Simulation summary

ZrTe (space group P-6m2), +1.2% uniaxial strain along [0001] by PET-OMAD-S (machine-learned potential) => volume per atom 23 Å3/atom; vs measured: unstrained ZrTe (P-6m2): volume = 23.68 Å³/atom (diffraction)
ordered Ga₀.₅Al₀.₅N (space group P-4m2) by PBEsol => volume per atom 11 Å3/atom
AgCuGe₂ (space group P-3m1) by PBEsol => volume per atom 17 Å3/atom
CaZn₂P₂ (space group P-3m1) by PET-OMAD-S (machine-learned potential) => volume per atom 19 Å3/atom; vs measured: volume = 19.31 Å³/atom (diffraction)
fluorite-type strontium chloride, biaxial ε_∥ = +3%, (001) plane by LAK => volume per atom 30 Å3/atom; vs measured: unstrained SrCl2 (Fm-3m): volume = 28.30 Å³/atom (diffraction)
antifluorite Rb2Te (space group Fm-3m) by PBEsol+D3 => volume per atom 49 Å3/atom
SnSiGe2 (space group P-4m2) by PBEsol => volume per atom 25 Å3/atom
Nb2SC MAX phase (space group P63/mmc) by PBEsol => volume per atom 13 Å3/atom
zinc-blende GaAs (space group F-43m), -0.5% uniaxial strain along [110] by PBEsol => volume per atom 23 Å3/atom; vs measured: unstrained GaAs (F-43m): volume = 22.59 Å³/atom (diffraction)
C15 YIr₂ (space group Fd-3m) by MS2 => volume per atom 18 Å3/atom; vs measured: volume = 17.75 Å³/atom (diffraction)
InAl₂PAs₂ (space group P3m1) by PBEsol => volume per atom 24 Å3/atom
fluorite-type barium fluoride by LDA => volume per atom 18 Å3/atom; vs measured: volume = 19.86 Å³/atom (diffraction)
Ti₂CGe MAX phase (space group P6₃/mmc) by PET-MAD-S 1.6 (machine-learned potential) => volume per atom 13 Å3/atom
ordered Sc₀.₅Al₀.₅N (space group P3m1) by SevenNet-l3i5 (machine-learned potential) => volume per atom 13 Å3/atom
rutile stannic oxide (space group P4₂/mnm), uniaxial [001] strain of +1% by PET-MAD-S 1.6 (machine-learned potential) => volume per atom 12 Å3/atom; vs measured: unstrained SnO2 (P42/mnm): volume = 11.91 Å³/atom (diffraction)
zinc-blende CdTe (space group F-43m) by LDA => volume per atom 33 Å3/atom; vs measured: volume = 34.01 Å³/atom (diffraction)